Within PBEsol, D03 FeCo$_{3}$ is found to have an average transport spin polarization P (phonon scattering only) of 91 %, a largest phonon-limited transport spin polarisation along any direction of 91 %, an abs(mean current spin polarization), e–ph scattering only of 91 % and a phonon-limited resistivity along the most conductive direction at room temperature of 3.66 μΩ cm. Within HSE06, without spin-orbit coupling, Ca3ZnO4 [Cm] is found to have a calculated photodiode band gap of 3.78 eV. Within HSE06, V2P3O10 [P21/m] (remark: without scattering by spins) is found to have an isotopically pure mean κ$_{L}$ at room temperature (HSE06, BTE) of 8.06 W m⁻¹ K⁻¹. Within r2SCAN, Al3 Ge2 Ir1 Y3 [P$\bar{6}$2m] is found to have a B$_{0}$ of 103 GPa. Within r²SCAN+rVV10, Au4 In1 Sb3 [P$\bar{6}$m2] is found to have a CIELAB a* − b* of -4.5. Within r²SCAN+rVV10, the (132) surface plane of Cd4 Mg1 O5 [I$\bar{4}$] is found to have a surface energy of 1.2 J/m2. Within r2SCAN, AcPt3 [P63/mmc] is found to have a ΔH$_{f}$ of -1.0 eV/atom. Br3 Mn1 Rb1 [P6$_{3}$cm] was studied in r²SCAN+U+rVV10, where its max. atomic moment equals 4.53 μB, its saturation magnetization equals 0.00 T and its E(lowest non-FM order) − E(FM) equals -24 meV per magnetic atom. Experiment gives Br3 Mn1 Rb1 (CsNiCl3 type, P63/mmc) an ordered moment of 3.6 μB (for Mn, extrapolated to 0 K, neutron diffraction). Bi4MgS7 [Cm] was studied in HSE06, where its calculated smallest valence-to-conduction band separation at the same k-point equals 1.79 eV. Ti$_{2}$AlC MAX phase was studied in r2SCAN, where its density equals 4.03 g/cm^3, its energy relative to competing phases equals -13 meV/atom, its cohesive energy E$_{c}$ equals 5.94 eV/atom and its D(E$_{F}$) equals 0.31 per eV per atom. When it is measured, the density is 4.1 g/cm³ (211 MAX phase). CuMnO2 [C2/m] was studied in r²SCAN+U, where its mean atomic volume equals 12 Å^3/atom. Experimentally, it has a volume of 11.38 Å³/atom (diffraction). Within r2SCAN, Fe1 N1 [F$\bar{4}$3m] is found to have a ΔH$_{f}$ of -0.2 eV/atom. Mg2 Ru1 Sn1 [P6$_{3}$/mmc] was studied in r2SCAN, where its mean atomic volume equals 19 Å^3/atom. Within r²SCAN+rVV10, In2 Se4 Sr1 [Fddd] is found to have a mean atomic volume of 29 Å^3/atom. Hf4 Mg1 O9 [C2/m] was studied in r2SCAN, where its net magnetic moment μ equals 0.0 Bohr magnetons per atom. Within r²SCANh, B1 Cu1 Hg2 S4 [I$\bar{4}$2m] is found to have a static dielectric constant of 21. Within HSE06, YGeTe3 [R-3] is found to have a calculated smallest valence-to-conduction band separation at the same k-point of 1.62 eV. Within Boltzmann equation in r²SCAN, Na2 O3 Si1 [Cmc2$_{1}$] is found to have a Wigner coherence term as a fraction of the total lattice thermal conductivity at room temperature (r2SCAN, Boltzmann transport) of 7.34 %, a max-to-min anisotropy ratio of the phonon thermal conductivity at room temperature from r²SCAN BTE calculations of 1.62, a minimum over directions of the lattice thermal conductivity κ$_{l}$ at room temperature from r2SCAN Boltzmann transport of 4.62 W m⁻¹ K⁻¹, a mean relative spectral width of the phonon modes at room temperature from Boltzmann transport theory at the r²SCAN level of 2.64 % and a κ$_{l}$,avg (300 K, phonon BTE, r2SCAN) of 5.67 W m⁻¹ K⁻¹. Within DD-r²SCANH, zircon-type ScVO4 [I41/amd] is found to have a difference between the lowest direct and fundamental band gaps (E$_{dir}$ − E$_{g}$) in DD-r2SCANH of 0.00 eV. Within strained cells' levels (r²SCAN, without spin-orbit coupling), Ge1 K2 Se3 [P$\bar{1}$] is found to have a deformation potential Ξ of the conduction band of 0.6 eV. Ca1 In4 Pd1 [Cmcm] was studied in r²SCAN+rVV10, where its calculated band gap E$_{g}$ equals 0.0 eV. Within PBEsol, the (211) surface plane of Bi2 La4 Sn1 [I$\bar{4}$2d] is found to have a surface energy of 0.9 J/m2. Within r²SCAN with independent particles and HSE06's gap, at long wavelengths, Cd1 Se4 Zn3 [P$\bar{4}$3m] is found to have a static birefringence Δn (IPA) of 0.000 and a n(0) (IPA) of 2.47. AcIn5 [P6/mmm] was studied in r2SCAN, where its shear modulus of elasticity equals 26 GPa and its modulus of elasticity equals 67 GPa.